First-principles data

We ran PBEsol+U on O4 Si1 Ti1 (space group C2) and found that its mean electronic relative permittivity is 2.545 and its long-wavelength refractive index (mean over directions) is 1.595.

We ran LDA (VWN) on an ultrathin sheet of Co1 Fe1 Te2 (remark: doubtful) and found that its calculated band gap is 0.00 eV.

We ran MS2 on As1 Cu3 S2 Se2 (space group Cmm2) (keeping the Cu3TaSe2S2 lattice) (remark: doubtful) and found that its density of states within about 0.2 eV of the Fermi level is 0.228 states/eV per atom.

We ran DFT (PBE) on LiNbO3-type LiTaO3 and found that its calculated smallest direct gap is 3.727 eV. In experiments on LiTaO3 (R3c), the smallest direct gap is 4.9 eV (298 K).

When TaSn2S6 (space group P-3m1) (at 3 GPa) is calculated with LDA (VWN), the density of states within about 0.2 eV of the Fermi level is 0.225 states/eV per atom.

When Br2 Cd3 Cl2 F2 (space group Fmmm) is calculated with DFT (r2SCAN), the lowest optical phonon at the zone centre (negative if imaginary) is -26.64 cm⁻¹ and the mean electronic relative permittivity is 2.859.

We ran DFT (PBEsol) on ordered GaP0.2As0.6Sb0.2 (space group R3m) (remark: without LO-TO splitting) and found that its highest zone-center phonon frequency is 344 cm⁻¹.

We ran DFT (PBEsol) on Pd1 Se1 (space group Fm-3m) and found that its density of states within about 0.2 eV of the Fermi level is 0.570 states/eV per atom, its mean Fermi velocity is 9.497 10⁵ m/s, its shear modulus (Hill average) is 24.72 GPa, its Young's modulus (Hill average) is 69.76 GPa, its elastic constant C11 is 253.0 GPa and its elastic constant C12 is 69.92 GPa.

When AlB3N2As2 (space group Pmm2) (at 6 GPa) is calculated with rev-vdW-DF2, the calculated smallest direct gap is 0.530 eV.

When N5 Ti3 V2 (space group R-3m) (under 20 GPa pressure) is calculated with DFT (r2SCAN) (remark: doubtful), the density of states within about 0.2 eV of the Fermi level is 0.447 states/eV per atom.

We ran DFT (PBEsol) on Al2 Ga3 In1 P6 (space group P3m1) and found that its formation energy is -0.41 eV per atom.

When SbNbO4 (space group Pna21) (+0.5% biaxial strain in the (001) plane) is calculated with DFT (PBEsol), the volume is 13.5 Å³ per atom. Measurements on unstrained SbNbO4 (Pna21) find a volume of 13.47 Å³/atom (diffraction).